Simulation summary

formula  symmetry  case  theory  volume [Å³/atom]  lab value
Pd3Al  P4/mbm, no. 127  -  r²SCAN  15  -
AuSn2Sb  R-3m, no. 166  (0001) plane strained biaxially by +3%  PET-OMAD-S (machine-learned potential)  25  -
MgCu5  P6/mmm, no. 191  -  DFT-LDA  13  -
ZnPbSn2S2Se2  P2/m, no. 10  -  LAK  27  -
AcRhH6  R-3m, no. 166  (0001) plane strained biaxially by -2%  r²SCAN  10  -
BaAgO2  P4/mmm, no. 123  -  r²SCAN  17  -
Ti3Te5Se  R3, no. 146  -  HSE06+D3(BJ)  24  -
YRuIr  Imma, no. 74  (001) plane strained biaxially by -3%  r²SCAN  17  -
Sn5Pb4Si3  P3m1  -  SCAN+rVV10  32  -
Cu3Au-type TiZn3  -  -  GGA-PBEsol  14  volume 15.20 Å³/atom (diffraction)
HfO2  P42/nmc  -  r²SCAN  11  HfO2 (P21/c): volume 11.53 Å³/atom (diffraction)
MoCu  Pmma, no. 51  -  HSE12s  14  -